DFT results

Q: What does r2SCAN+rVV10 give for monoclinic CaPb$_2$S$_3$ (space group No. 12)?
A: The mean atomic volume is 25.2 Å³ per atom.

Q: What does optB86b-vdW give for triclinic InNbF$_8$ (space group No. 2)?
A: The mean atomic volume is 16.6 Å³ per atom.

Task: estimate the r2SCAN+rVV10 result for monoclinic LiGeO$_2$F (space group No. 6).
Answer: mean atomic volume 8.8 Å³ per atom

Q: What does r2SCAN give for tetragonal LuCo$_2$P$_2$ (space group No. 139)?
A: The mean atomic volume is 13.2 Å³ per atom.

Q: What does vdW-DF-cx give for orthorhombic PbSe (space group No. 63)?
A: The mean atomic volume is 27.9 Å³ per atom.
Measurements on PbSe (Fm-3m) find a volume of 28.67 Å³/atom (298 K, diffraction).

Q: What does r2SCAN+rVV10 give for trigonal Sc$_2$Si$_9$C$_9$O$_4$ (space group No. 156)?
A: The mean atomic volume is 10.5 Å³ per atom.

Task: estimate the rev-vdW-DF2 result for beta-As$_2$Te$_3$ (space group No. 166).
Answer: mean atomic volume 28.2 Å³ per atom
In experiments on As2Te3 (C2/m), the volume is 28.45 Å³/atom (diffraction).

Q: What does r2SCAN give for tetragonal KIn$_4$ (space group No. 139)?
A: The mean atomic volume is 30.0 Å³ per atom.

Q: What does r2SCAN give for Ti5Ta3Al2B8C2 (space group P63/mmc)?
A: The mean atomic volume is 10.8 Å³ per atom.

Task: estimate the r2SCAN result for hexagonal ThNi$_2$Ir$_3$ (space group No. 191).
Answer: mean atomic volume 16.0 Å³ per atom

Task: estimate the r2SCAN+rVV10 result for orthorhombic CuInZrSe$_3$ (space group No. 63).
Answer: mean atomic volume 22.8 Å³ per atom

Q: What does r2SCAN give for cubic Nb$_{31}$C$_{32}$ (space group No. 221)?
A: The mean atomic volume is 11.4 Å³ per atom.

Task: estimate the r2SCAN result for monoclinic Ca$_{11}$MoC$_{24}$ (space group No. 6).
Answer: mean atomic volume 15.4 Å³ per atom

Task: estimate the r2SCAN result for orthorhombic K$_2$Zn$_2$ZrS$_5$ (space group No. 36).
Answer: mean atomic volume 24.0 Å³ per atom

Task: estimate the r2SCAN result for hexagonal K$_2$Nb$_3$O$_6$ (space group No. 193).
Answer: mean atomic volume 13.7 Å³ per atom

Q: What does PBEsol give for NaNd2Co2Si2 (space group I4/mmm)?
A: The mean atomic volume is 21.3 Å³ per atom.

Task: estimate the HSE06 result for orthorhombic Sc$_2$Hf$_2$O$_7$ (space group No. 20).
Answer: mean atomic volume 11.9 Å³ per atom

Q: What does r2SCAN+rVV10 give for monoclinic La$_{11}$Ni$_8$Sb$_{11}$ (space group No. 5)?
A: The mean atomic volume is 25.7 Å³ per atom.

Q: What does r2SCAN give for rhombohedral Mg$_8$Ni$_{12}$Ge$_4$C (space group No. 160) (no spin)?
A: The mean atomic volume is 13.3 Å³ per atom.

Task: estimate the r2SCAN+rVV10 result for orthorhombic Sc$_4$RuBr$_6$ (space group No. 55).
Answer: mean atomic volume 28.2 Å³ per atom

Q: What does r2SCAN+rVV10 give for orthorhombic MgAl$_2$SiN$_4$ (space group No. 31)?
A: The mean atomic volume is 10.5 Å³ per atom.

Task: estimate the r2SCAN result for orthorhombic Co$_3$AlSi$_5$ (space group No. 44).
Answer: mean atomic volume 12.9 Å³ per atom

Task: estimate the r2SCAN result for ZnGa2SnN4 (space group I-42m).
Answer: mean atomic volume 12.4 Å³ per atom

Q: What does r2SCAN give for orthorhombic Y$_2$Pt$_5$Ga$_4$ (space group No. 58)?
A: The mean atomic volume is 18.5 Å³ per atom.